At the PBEsol+D3(BJ) level, MgZn2S3 [P3m1, #156] shows a computed widest gap near the Fermi level of 2.250 eV and a computed gap between filled and empty levels of 2.250 eV.
According to r²SCAN, a neutral vacant O site (site 3 of 4) in sodium orthostannate (Na4SnO4) [P-1, #2] (36-atom simulation cell) has a computed widest gap near the Fermi level of 1.716 eV and a computed gap between filled and empty levels of 1.716 eV.
According to PBE+D3, InAlO3 [R3c] has a computed widest gap near the Fermi level of 2.458 eV and a computed gap between filled and empty levels of 2.458 eV.
At the PBE level, a neutral vacant Co site in layered lithium cobalt dioxide [R-3m, #166] (28-atom simulation cell) (remark: doubtful) shows a computed widest gap near the Fermi level of 0.536 eV and a computed gap between filled and empty levels of 0.241 eV.
At the PBE level, Mo2S2SeTe [P3m1] shows a computed widest gap near the Fermi level of 0.264 eV and a computed gap between filled and empty levels of 0.264 eV.
According to HSE03, substitutional In on the Ga site (next to 1 Ga and 3 Se) in Ga2SeS [P-6m2, #187] (1 out of 16) has a computed widest gap near the Fermi level of 1.718 eV and a computed gap between filled and empty levels of 1.718 eV.
At the HSE06@PBE level, HfSn3O8 [P2/m, #10] shows a computed widest gap near the Fermi level of 3.096 eV and a computed gap between filled and empty levels of 3.096 eV.
Experiment gives CsIO3 (R3m) a band gap of 4.2 eV (powder). At the r²SCAN level, CsIO3 [R3m] shows a computed widest gap near the Fermi level of 3.503 eV and a computed gap between filled and empty levels of 3.503 eV.
At the HSE03 level, a neutral Hf-on-Zr antisite in a sheet of Hf2ZrSeS5 (36-atom cell) shows a computed widest gap near the Fermi level of 1.593 eV and a computed gap between filled and empty levels of 1.593 eV.
In the lab, Al0.25Ga0.75N (alloy) shows an optical gap of 4.2 eV (film, nanostructure, 10 K, approximate absorption edge, waveguide layer in GaN quantum dot heterostructure, photoluminescence excitation). At the HSE06 level, substitutional C on the N site (site 1 of 4) in Ga3AlN4 [Pm, #6] (with 12.5% carbon) shows a computed widest gap near the Fermi level of 2.416 eV, a computed gap between filled and empty levels of 0.000 eV, a net spin moment of the cell of 0.997 μB and a largest spin moment on one atom of 0.312 μB.
At the LDA level, a neutral O vacancy (next to 6 Sr) in Sr2CaO3 [P-3m1] (under -2.4% of biaxial strain in the (0001) plane ({111} on the underlying cubic axes), 24-atom cell) shows a computed widest gap near the Fermi level of 2.507 eV and a computed gap between filled and empty levels of 0.070 eV.
In the lab, undoped SiO2 (P42/mnm) shows an optical gap of 8.75 eV (single crystal, 290 K, optical absorption threshold). At the HSE06@PBE level, substitutional N on the O site in rutile-type silicon(IV) oxide (1 out of 16) shows a computed widest gap near the Fermi level of 4.439 eV, a computed gap between filled and empty levels of 2.685 eV, a net spin moment of the cell of 1 μB and a largest spin moment on one atom of 0.285 μB.
According to HSE06@PBE, a neutral vacant S site in CdZn2STe2 [Cm, #8] (36-atom simulation cell) has a computed widest gap near the Fermi level of 1.761 eV and a computed gap between filled and empty levels of 1.761 eV.
In the lab, undoped WS2 (3R, R3m) shows an optical gap of 2.07 eV. At the PBE+D3(BJ) level, substitutional Sb on the S site (site 1 of 2) in 3R-tungsten(IV) sulfide [R3m, #160] (with 7.14% antimony) (remark: doubtful) shows a computed widest gap near the Fermi level of 0.936 eV.
According to HSE06, Li6SbAsO8 [P2, #3] has a computed widest gap near the Fermi level of 5.116 eV and a computed gap between filled and empty levels of 5.116 eV.
Measurements on Na3Sb (P63/mmc) find a band gap of 1.1 eV (hexagonal, n-type photocathode). According to HSE06@PBE, hexagonal Na3Sb [P63/mmc] has a computed widest gap near the Fermi level of 1.018 eV and a computed gap between filled and empty levels of 1.018 eV.
As measured, BaS2 (C2/c) has a band gap of 2.72 eV (nanostructure, diffuse reflectance). At the HSE03 level, neutral O at an interstitial site in barium disulfide (BaS2) [C2/c, #15] (24-atom simulation cell) shows a computed widest gap near the Fermi level of 2.318 eV and a computed gap between filled and empty levels of 2.318 eV.
According to HSE03, a neutral As antisite on the P site in In2GaPAs2 [Imm2, #44] (30-atom simulation cell) has a computed widest gap near the Fermi level of 0.735 eV and a computed gap between filled and empty levels of 0.735 eV.
As measured, undoped BN (hexagonal, P63/mmc) has a band gap of 6.0 eV. At the HSE06@PBE level, substitutional C on the N site in boron nitride (BN) [Fmm2, #42] (1 out of 12) shows a computed widest gap near the Fermi level of 2.012 eV, a computed gap between filled and empty levels of 1.407 eV, a net spin moment of the cell of 1 μB and a largest spin moment on one atom of 0.180 μB.
According to HSE06, In3Al2PAs4 [Cm] has a computed widest gap near the Fermi level of 1.113 eV and a computed gap between filled and empty levels of 1.113 eV.
At the rVV10 level, substitutional Sn on the Sb site (site 3 of 4) in Ge2Sb4SeTe7 [P1, #1] (1 out of 8) shows a computed widest gap near the Fermi level of 0.242 eV and a computed gap between filled and empty levels of 0.000 eV.
In experiments on Ba0.5Sr0.5TiO3 (alloy, Pm-3m), the optical gap is 3.96 eV (film). According to PBEsol, substitutional Sc on the Ti site (site 1 of 2) in BST 50/50 (BaSrTi2O6) [Cm, #8] (1 out of 6) has a computed widest gap near the Fermi level of 2.127 eV and a computed gap between filled and empty levels of 0.000 eV.
Measurements on ScPb2NbO6 (alloy, Pm-3m) find a band gap of 3.2 eV (optical absorption edge). At the PBE level, ScPb2NbO6 [Amm2, #38] shows a computed widest gap near the Fermi level of 2.621 eV and a computed gap between filled and empty levels of 2.621 eV.
When Mo0.5W0.5S2 (R3m) is measured, the optical gap is 1.87 eV (nanostructure, 1 layer, 295 K, reflectance contrast). According to PBE+D3(BJ), a neutral Li interstitial in WMoS4 [R3m] (24-atom cell) has a computed widest gap near the Fermi level of 0.766 eV and a computed gap between filled and empty levels of 0.000 eV.
According to HSE06, substitutional Al on the Ge site in GeSi2O6 [C2, #5] (1 out of 4) has a computed widest gap near the Fermi level of 5.664 eV, a computed gap between filled and empty levels of 0.602 eV, a net spin moment of the cell of 1 μB and a largest spin moment on one atom of 0.250 μB.
At the HSE06@PBE level, Y2GeSiO7 [Cm, #8] shows a computed widest gap near the Fermi level of 6.158 eV and a computed gap between filled and empty levels of 6.158 eV.
At the r²SCAN level, a neutral Si vacancy in GeSiO4 [P-421m] (24-atom cell) shows a computed widest gap near the Fermi level of 3.449 eV and a computed gap between filled and empty levels of 0.000 eV.
At the HSE06 level, a nanosheet of GeBi2Te4 (at an in-plane biaxial strain of +1%) shows a computed widest gap near the Fermi level of 1.273 eV and a computed gap between filled and empty levels of 1.273 eV.
According to r²SCAN, ZrTiS4 [P-3m1, #164] has a computed widest gap near the Fermi level of 0.283 eV and a computed gap between filled and empty levels of 0.283 eV.
At the PBE0@PBE level, a neutral vacant Y site in YGaAl2N4 [P-42m, #111] (32-atom simulation cell) (remark: doubtful) shows a computed widest gap near the Fermi level of 1.840 eV.
At the HSE06@PBE level, a neutral Se vacancy in Cd3S2Se [P3m1] (24-atom cell) shows a computed widest gap near the Fermi level of 1.485 eV and a computed gap between filled and empty levels of 1.485 eV.
In the lab, BaSi2 (Pnma) shows a band gap of 1.3 eV (orthorhombic BaSi2 type, 300 K, indirect). According to HSE03, orthorhombic barium silicide has a computed widest gap near the Fermi level of 1.141 eV and a computed gap between filled and empty levels of 1.141 eV.